How well do first-principles methods describe BiAlBr6 (P-1)?

Volume: calculated: r2SCAN+rVV10 32.52 Å³/atom | expt.: 33.22 Å³/atom (diffraction)